According to PBEsol, Sn substituting for Bi in Ga4As3Bi in P-43m (1 in 4) (remark: doubtful) has a substitutional energy of 0.2 eV. At the HSE06 level, a (001)-oriented surface of orthorhombic Sc3GeTe2 in Fddd (12.0-Å-thick slab) shows a work function φ of 3.6 eV. At the r2SCAN level, a (101)-oriented surface of tetragonal Y5Sc4Rh4 in I4/m (7.8-Å-thick slab) shows a mean nearest-neighbour distance of 2.692 Å, a film thickness (nucleus to nucleus) of 6.994 Å and a minimum interatomic distance of 2.561 Å. According to MACE-MPA-0 (machine-learned potential), a (100)-oriented surface of tetragonal BaGaAl in P4/nmm (11.1-Å-thick slab) has a surface energy σ of 0.5 J/m^2. At the r2SCAN level, Sn substituting for Si in B20 NiSi in P213 (12.5% Sn) shows a cell length a of 4.552 Å, an average nearest-neighbor distance at the 7-coordinate dopant site of 2.565 Å and a lattice volume change on a per-atom basis of 5.938 %. According to HSE12s, the neutral copper vacancy (next to 6 Cu and 6 Zn) in triclinic NiCu7Zn4 in P-1 (supercell of 24 atoms) has a D(E) averaged from about 0.4 eV below to about 0.4 eV above E_F of 0.240 states/eV per atom. At the LDA level, the neutral carbon interstitial in tetragonal CaRu2P2 in I4/mmm (supercell size: 25 atoms, reference: pure elements) (remark: doubtful: it includes the strain energy of another functional's geometry) shows a formation energy E_f of 1.9 eV. According to r2SCAN+SOC, Ti3MoRu2 in P4/mmm has an E_f of -0.6 eV per atom. At the r2SCAN level, a neutral Mg-on-Ag antisite (site 1 of 3) in Sr2MgAg4Ga3 in P-4m2 (30-atom cell, from the pure elements) shows a formation energy E_f of 0.0 eV. At the HSE06 level, Na substituting for Ca in CaPdO3 in P6322 (1 in 6) shows a calculated max. energy gap near E_F of 2.973 eV, a calculated gap between the highest occupied and lowest unoccupied levels of 0.000 eV, a net spin magnetisation per cell of 1 Bohr magnetons and a maximum spin magnetic moment on a single atom of 0.056 Bohr magnetons. At the r2SCAN level, the (110) surface of Hf2MoRu in P4/mmm (9.1 Å film) shows a mean nearest-neighbour distance of 2.750 Å, a film thickness (nucleus to nucleus) of 6.957 Å and a minimum interatomic distance of 2.706 Å. According to r2SCAN-L, tungsten at the niobium position in tetragonal Nb2Pd9Bi in P4/mmm (site fraction 1/4) has a D(E) averaged from about 0.4 eV below to about 0.4 eV above E_F of 0.812 states/eV per atom. At the r2SCAN level, a (11-20)-oriented surface of hexagonal ScPdGa in P-6m2 (8.7-Å-thick slab) shows a calculated VBM–CBM gap of 0.0 eV. At the HISS+SOC level, a freestanding sheet of hexagonal MoTe2 in P-6m2 (number of layers: 1) shows an E_vac − E_CBM of 3.8 eV. In experiments on MoTe2 (P63/mmc), the electron affinity is 4.14 eV (film, 5.6 nm, UPS valence edge combined with the Tauc gap). At the r2SCAN level, trigonal ordered W1.5Mo1.5CrN4 in P3m1 shows a C33 of 781.1 GPa, a C44 of 224.0 GPa and a Poisson's ratio (Voigt–Reuss–Hill average) of 0.242. At the HSE06 level, a neutral platinum-on-ytterbium antisite defect in half-Heusler YbPtSb (supercell size: 24 atoms, reference: pure elements) (remark: doubtful: it includes the strain energy of another functional's geometry) shows a formation energy E_f of 2.4 eV. According to r2SCAN+D3(BJ), antimony at the tellurium position (next to 2 Ga and 1 In) in monoclinic In4Ga2Te3Se3 in Cm (site fraction 1/9) has a substitutional energy of 1.4 eV. At the vdW-DF3-opt2 level, monoclinic Bi3GaS3TeSe2 in Pm shows a calculated VBM–CBM gap of 0.5 eV. According to r2SCAN, tetragonal Ni5ZnP in P4/mmm has a cell length a of 3.561 Å and a cell parameter along the c axis of 6.204 Å. At the r2SCAN+D3(BJ)-ATM+SOC level, a (10-10)-oriented surface of cubic YPo in Fm-3m (7.6-Å-thick slab) shows a work function φ of 3.5 eV. According to r2SCAN+SOC, the neutral molybdenum vacancy (site 1 of 3) in rhombohedral ordered W0.125Mo0.875 in R-3m (32-atom supercell, Mo-rich conditions) (remark: doubtful: it includes the strain energy of another functional's geometry) has a formation energy E_f of 3.2 eV. At the vdW-DF2 level, the neutral lanthanum vacancy in a sheet of LaH2Cl (supercell of 72 atoms) (remark: doubtful: the cell's symmetry or starting geometry may have kept it from a lower structure) shows a work function φ of 5.5 eV. At the r2SCAN+D3(BJ)-ATM level, a (010)-oriented surface of monoclinic ZrO2 in C2/m (16.3-Å-thick slab) shows a surface energy σ of 1.6 J/m^2. As measured, ZrO2 (monoclinic, P21/c) has a mean surface energy of 2.9 J/m² (surface enthalpy, hydrated surface, averaged over facets, calorimetry on nanoparticles). At the LDA level, manganese at the iridium position in rutile IrO2 (site fraction 1/8) (remark: doubtful: it includes the strain energy of another functional's geometry) shows a substitutional energy of -2.3 eV.